Calculated properties

(100) Pb$_{2}$SSe$_{2}$Sn surface (space group No. 44), 8.4 Å thin film; PET-MAD-S 1.6 (machine-learned potential); E$_{surf}$ 0.23 J m⁻²
Fr-Zn-Bi compound FrZnBi, (11-20) surface slab, thickness ~9 Å, Sb replacing the outermost Bi atoms; BEEF-vdW; E$_{vac}$ − E$_{CBM}$ 2.92 eV
(001) F$_{6}$PdSb surface (space group No. 225), 8.3 Å thin film; PBEsol+DMFT; largest lasting magnetic moment of any d shell in the paramagnetic regime 0.974 Bohr magnetons; maximum equal-time d-shell moment 1.015 Bohr magnetons
Al$_{2}$CoCrPt$_{2}$Ti$_{2}$ (space group No. 115), neutral aluminum-on-chromium antisite, 32-atom supercell; DFT (r2SCAN) (remark: doubtful); density of electronic states g(E) within roughly 0.4 eV on either side of the Fermi level 0.322 states/eV per atom; spin polarization near the Fermi level 56.23 %; total spin magnetic moment of the cell 6.789 Bohr magnetons; maximum site-projected spin moment 1.640 Bohr magnetons
magnesium platinum palladium germanide Mg$_{4}$PtPdGe$_{2}$, (11-20) surface slab, thickness ≈ 9 Å; hybrid DFT (HSE06) (remark: doubtful: this k-mesh is coarse for a metal); electron work function 4.04 eV
MAX-phase InNZr$_{2}$, lead at the indium position, 1 out of 8; BEEF-vdW; density of electronic states g(E) within roughly 0.4 eV on either side of the Fermi level 0.420 states/eV per atom
copper zinc tungsten oxide CuZn$_{2}$WO$_{6}$ (space group No. 1), neutral oxygen vacancy defect (site 1 of 6), 30 atoms per supercell, pure elements as reference; AM05 (remark: doubtful: it includes the strain energy of another functional's geometry); energy of formation 3.13 eV
MoSi2-type Au2Al (space group I4/mmm), Mo substituting for Al, 1 in 9; HSE12s; density of electronic states g(E) within roughly 0.4 eV on either side of the Fermi level 0.228 states/eV per atom; spin polarization near the Fermi level 8.27 %; maximum site-projected spin moment 1.936 Bohr magnetons
VRh6Al (space group P4/mmm), Cu substituting for Rh (site 2 of 2), 1 in 24; DFT (r2SCAN); ΔE$_{sub}$ 0.46 eV
lanthanum nickel germanide LaNiGe (space group No. 194), (11-20) surface, 8.2 Å thin film; DFT (LDA); density of electronic states g(E) within roughly 0.2 eV on either side of the Fermi level 1.123 states/eV per atom
hafnium cobalt germanide Hf$_{4}$Co$_{7}$Ge$_{6}$ (space group No. 229), tungsten at the hafnium position, 1 out of 8; hybrid DFT (HSE06) (remark: doubtful: the cell isn't fully relaxed); density of electronic states g(E) within roughly 0.4 eV on either side of the Fermi level 0.229 states/eV per atom; spin polarization near the Fermi level 31.95 %; total spin magnetic moment of the cell 20.01 Bohr magnetons; maximum site-projected spin moment 1.786 Bohr magnetons
AgBiP$_{2}$Se$_{6}$ (space group No. 148), freestanding sheet, 2L; r2SCAN+rVV10; calculated electronic band gap 1.77 eV; vs experimental value: bulk AgBiP2Se6 (R-3): band gap 1.44 eV (single crystal, optical transmission)
F$_{2}$O$_{3}$Te$_{2}$ (space group No. 2), phosphorus at the oxygen position (site 3 of 3), 1 out of 12; DFT-PBEsol; total spin magnetic moment of the cell 1 Bohr magnetons; maximum site-projected spin moment 0.885 Bohr magnetons
scandium indium aluminum nitride ScIn$_{2}$AlN$_{4}$ (space group No. 160), mercury at the aluminum position, 1 out of 4; DFT-PBEsol; total spin magnetic moment of the cell 1 Bohr magnetons; maximum site-projected spin moment 0.155 Bohr magnetons
Eu-Hg compound EuHg (space group No. 221), (110) surface, 10.7 Å thin film; HISS; calculated electronic band gap 0.00 eV
(100) Cu$_{2}$GaInSe$_{2}$Te$_{2}$ surface (space group No. 5), 11.8 Å thin film; PET-OMAD-S (machine-learned potential); E$_{surf}$ 0.54 J m⁻²
Ti-Mo-Ir compound Ti$_{3}$MoIr (space group No. 63), (001) surface, 4.4 Å thin film; PET-OMat-S (machine-learned potential); E$_{surf}$ 2.04 J m⁻²
Ga5PAs3Sb (space group R3m), Si substituting for As (site 1 of 3), 1 in 12; DFT-PBEsol; ΔE$_{sub}$ 0.83 eV
Ta2Ti3C5 (space group Immm); PET-OMat-S (machine-learned potential); VRH shear modulus G 181.6 GPa; E$_{VRH}$ 446.0 GPa; VRH Poisson's ratio 0.228; longitudinal wave velocity of the polycrystalline aggregate 7.639 km s⁻¹; transverse elastic wave velocity in the polycrystal 4.535 km s⁻¹; elastic Debye temperature θ$_{D}$ 679.9 K
nickel silicide Ni$_{3}$Si (space group No. 139), (100) surface, 5.2 Å thin film; DFT-PBEsol; electron work function 4.93 eV
In2Al5GaSb2As6 (space group Fmm2); DFT (LDA) (remark: doubtful: it includes the strain energy of another functional's geometry); excess enthalpy over a mechanical mixture of Pmm2 InAl$_{3}$SbAs$_{3}$ and Pmm2 InGa$_{3}$SbAs$_{3}$ -2.473 meV atom⁻¹
barium strontium zinc fluoride Ba$_{2}$Sr$_{2}$Zn$_{3}$F$_{14}$ (space group No. 143); DFT (r2SCAN); formation energy per atom -3.53 eV/atom
SiN2 (space group Pa-3), Cl substituting for Si, 1 in 16; r2SCAN+D4; total spin magnetic moment of the cell 1 Bohr magnetons; maximum site-projected spin moment 0.268 Bohr magnetons
(100) CoPSe surface (space group No. 29), 11.0 Å thin film; DFT (LDA) (remark: doubtful: it includes the strain energy of another functional's geometry); E$_{surf}$ 1.39 J m⁻²
BeV2O6 (space group C2), N substituting for O (site 3 of 3), 8.33% N; hybrid DFT (HSE06) (remark: doubtful); calculated maximum gap around the Fermi energy 2.525 eV; calculated E$_{gap}$ (HOMO-LUMO) 2.525 eV; total spin magnetic moment of the cell 1 Bohr magnetons; maximum site-projected spin moment 0.700 Bohr magnetons
Hf4GeSi (space group P4/mcc), (101) surface, 10.2 Å film; hybrid DFT (HSE06); calculated electronic band gap 0.00 eV
Ru3PtGeSi3, (110) slab, thickness ≈ 11 Å, Ga substituted for the outermost Si; DFT-PBEsol; electron work function 4.79 eV
orthorhombic LaYO3 (space group Pnma), (001) surface, 5.8 Å film; hybrid DFT (HSE06); calculated electronic band gap 4.27 eV
Nb-Rh compound NbRh (space group No. 123), hafnium at the niobium position, 1 out of 16; DFT (r2SCAN) (remark: doubtful); ΔE$_{sub}$ -0.69 eV
ramsdellite O$_{2}$Ti (space group No. 62), lutetium at the titanium position, 1 out of 8; DFT (r2SCAN); ΔE$_{sub}$ 1.85 eV
As$_{2}$Ga$_{4}$NSb (space group No. 82); hybrid DFT (HSE06); calculated maximum gap around the Fermi energy 0.406 eV; calculated E$_{gap}$ (HOMO-LUMO) 0.406 eV
Mg2HgZnTe4 (space group P-4m2), Ga substituting for Zn, 1 in 4; DFT (r2SCAN) (remark: doubtful); total spin magnetic moment of the cell 0.500 Bohr magnetons; maximum site-projected spin moment 0.133 Bohr magnetons